Simulation summary

[r²SCAN] CaGaN (calcium gallium nitride) in P4/nmm: density of states within about 0.2 eV of the Fermi energy = 0.138 states/eV per atom, intraband plasma frequency ω_p (isotropic average) = 4.208 eV, free-carrier plasma energy in the ab plane = 4.980 eV, free-carrier plasma energy in the c direction = 1.877 eV, product of resistivity and electron mean free path, averaged over directions = 25.60 10⁻¹⁶ Ω m², (ρλ)_ab = 18.57 10⁻¹⁶ Ω m²
[GGA-PBEsol] ordered Cd0.5Zn0.5Se in R3m: mean atomic volume = 25.2 Å^3/atom
[GGA-PBE] GaBAs2 in P-4m2, -2% (001) biaxial strain: mean atomic volume = 18.0 Å^3/atom
[PBE0] 3C-SiC in F-43m, +1.8% shear strain between [001] and [110]: calculated band gap E_g = 2.88 eV [experiment: unstrained SiC (3C, F-43m): band gap = 2.39 eV]
[LDA] alpha-tin in Fd-3m (remark: doubtful): density of states within about 0.2 eV of the Fermi energy = 0.029 states/eV per atom
[GGA-PBEsol] α-tantalum: density of states within about 0.2 eV of the Fermi energy = 1.304 states/eV per atom, Fermi velocity averaged over the Fermi surface = 6.130 10⁵ m/s, intraband plasma frequency ω_p (isotropic average) = 9.079 eV, product of resistivity and electron mean free path, averaged over directions = 4.135 10⁻¹⁶ Ω m² [experiment: plasma energy = 6.2 eV]
[GGA-PBEsol] NaCl-type barium sulfide, at 1.5 GPa: mean atomic volume = 30.8 Å^3/atom [experiment: BaS (Fm-3m) at ambient pressure: volume = 32.58 Å³/atom (diffraction)]
[GGA-PBEsol] GaAlPSb in Pmm2: d_max from Sb to its first coordination shell = 2.611 angstrom
[PET-MAD-S 1.6 (machine-learned potential)] HfNb3N4 (hafnium niobium nitride) in P-6m2: incompressibility = 248 GPa
[HSE] M'-YTaO4 in P2/c: calculated band gap E_g = 5.65 eV [experiment: optical gap = 5.1 eV (at an unstated temperature, from absorption and luminescence, on a powder)]
[MACE-MPA-0 (machine-learned potential)] Ti2InB (titanium indium boride) in P63/mmc: softest optical mode frequency at q = 0 (negative if unstable) = 59.60 1/cm
[MACE-MPA-0 (machine-learned potential)] Ru-Ir-Ni compound Ru2IrNi in P3m1 (remark: without LO-TO splitting): ω_max(Γ) = 225 1/cm
[GGA-PBEsol] B2AsSb in P-4m2: softest optical mode frequency at q = 0 (negative if unstable) = 153.3 1/cm
[GGA-PBEsol] CsCl-type RhIn in Pm-3m: incompressibility = 176 GPa
[GGA-PBE] L12 ZrIr3 in Pm-3m: mean atomic volume = 15.7 Å^3/atom [experiment: volume = 15.29 Å³/atom (diffraction)]
[GGA-PBEsol] AlBP2 in P-4m2, at 10 GPa (remark: doubtful: the gap is so narrow that the bands may be inverted): effective mass of electrons = 0.42 m₀
[GGA-PBEsol] NaCl-type calcium sulfide, -1% [001] uniaxial strain: incompressibility = 64 GPa [experiment: CaS (oldhamite, Fm-3m): bulk modulus = 56.7 GPa (isothermal, high-pressure XRD)]
[PET-OMat-S (machine-learned potential)] SnPb2S2Se in I4/mmm, -0.75% (001) biaxial strain: mean atomic volume = 27.0 Å^3/atom
[GGA-PBEsol] dolomite (MgCaC2O6), -3% (0001) biaxial strain: mean atomic volume = 10.4 Å^3/atom [experiment: unstrained MgCaC2O6 (R-3): volume = 10.69 Å³/atom (diffraction)]
[LAK] vacancy-ordered double perovskite cesium hexachlorotungstate(IV): density of states within about 0.2 eV of the Fermi energy = 1.479 states/eV per atom
[HSE06@PBE] ordered RbBr0.5Cl0.5 in P4/mmm: calculated band gap E_g = 5.75 eV
[LDA] antifluorite sodium oxide: Poisson's ratio (Hill) = 0.240, longitudinal acoustic velocity (polycrystalline average) = 6.401 km s⁻¹, polycrystalline transverse sound velocity = 3.744 km s⁻¹, Debye temperature from elastic constants = 521.8 K
[LDA] NbFeAs (niobium iron arsenide) in F-43m: c44 = 101.9 GPa, Poisson's ratio (Hill) = 0.289, longitudinal acoustic velocity (polycrystalline average) = 6.523 km s⁻¹, polycrystalline transverse sound velocity = 3.551 km s⁻¹, Debye temperature from elastic constants = 482.8 K
[GGA-PBEsol] beta-brass (ZnCu), +2% (111) biaxial strain: density of states within about 0.2 eV of the Fermi energy = 0.248 states/eV per atom, Fermi velocity averaged over the Fermi surface = 12.89 10⁵ m/s, intraband plasma frequency ω_p (isotropic average) = 9.681 eV, free-carrier plasma energy in the ab plane = 9.659 eV, free-carrier plasma energy in the c direction = 9.724 eV, product of resistivity and electron mean free path, averaged over directions = 7.111 10⁻¹⁶ Ω m²
[GGA-PBEsol] Ba-Cd compound BaCd in R-3m: calculated band gap E_g = 0.00 eV
[GGA-PBEsol] rock-salt scandium arsenide, -1.2% (001) biaxial strain: mean atomic volume = 19.4 Å^3/atom [experiment: unstrained ScAs (Fm-3m): volume = 20.39 Å³/atom (diffraction)]
[r²SCAN] LiF in Fm-3m, +0.5% uniaxial strain along [001]: effective mass of electrons = 0.88 m₀
[rVV10] Ta2MoN3 (tantalum molybdenum nitride) in P-6: calculated band gap E_g = 0.00 eV
[GGA-PBEsol] Ga2AlN3 (gallium aluminum nitride) in I-4m2, +1% (001) biaxial strain: lattice parameter along the a axis = 3.188 angstrom, c lattice constant = 13.20 angstrom, density = 5.162 g cm⁻³, mean nearest-neighbor separation = 1.927 angstrom, min. Al–1NN distance = 1.904 angstrom, d_max from Al to its first coordination shell = 1.904 angstrom
[r²SCAN] Ag-Pd-Sn compound AgPdSn2 in P-3m1: density of states within about 0.2 eV of the Fermi energy = 0.343 states/eV per atom, Fermi velocity averaged over the Fermi surface = 10.16 10⁵ m/s, G_Hill = 22.68 GPa, Young's modulus E in the Hill approximation = 62.52 GPa, c11 = 104.5 GPa, c12 = 85.03 GPa
[GGA-PBEsol] rock-salt ZrN in Fm-3m, +0.5% uniaxial strain along [110]: electron-phonon mass enhancement parameter λ = 0.697, electron MFP at room temperature = 6.022 nm [experiment: unstrained ZrN (Fm-3m): electron–phonon coupling constant = 0.6266 (by McMillan's formula)]
[PET-OMAD-S (machine-learned potential)] B1 potassium bromide: G_Hill = 7.85 GPa, Young's modulus E in the Hill approximation = 20.02 GPa, c11 = 34.97 GPa, c12 = 4.85 GPa, c44 = 4.91 GPa, Poisson's ratio (Hill) = 0.276 [experiment: shear modulus = 7.94 GPa (rock salt, 293 K, Hill average of single-crystal constants, resonance), Young's modulus = 26.9 GPa (cubic, single crystal), C11 = 34.5 GPa (293 K), C12 = 5.81 GPa (300 K), C44 = 5.1 GPa (rock-salt, single crystal, 293 K), Poisson's ratio = 0.3 (rocksalt)]